Calculated properties

crystal & symmetry & case & observed & theory & remark & calculated band gap [eV] \\
\hline
GeSb2Se2Te2 & R3m & - & - & DFT (PBE) & doubtful: the gap is so narrow that the bands may be crossed or inverted & 0.10 \\
Ga3PAs2 & No. 31 & (100) surface plane, 5.9 Å thick film & - & HSE06@PBE & - & 0.86 \\
CdCl2 & R-3m & - & band gap 6.4 eV (single crystal, near-normal-incidence reflectance) & r2SCAN meta-GGA & - & 4.11 \\
ZrTiSn2S8 & - & sheet & - & HSE06 hybrid DFT & - & 1.04 \\
NbNiSi & No. 216 & - & - & PBE+rVV10L & - & 0.00 \\
BN (boron nitride) & - & free-standing 2D crystal & - & DFT-LDA & - & 4.60 \\
YNi2B2C (yttrium nickel borocarbide) & No. 139 & - & band gap 0 eV (a metal, no gap) & DFT (PBE) & - & 0.00 \\
CuInSSe & No. 156 & (11-20) surface plane, 6.0 Å thick film & bulk CuInSSe (alloy, I-42d): band gap 1.2 eV & DFT (PBEsol) & - & 0.55 \\
Mg3ZnO4 & No. 47 & - & - & DFT (PBE) & - & 3.02 \\
LuScS2 & P4/mmm & - & - & rev-vdW-DF2 & - & 0.00 \\
NbMn & No. 166 & (10-10) surface plane, 3.5 Å thick film & - & DFT (PBE) & doubtful & 0.00 \\
SnGeS2Se2 & No. 6 & free-standing 2D crystal, layer count 2 & - & HSE06@PBE & - & 0.80 \\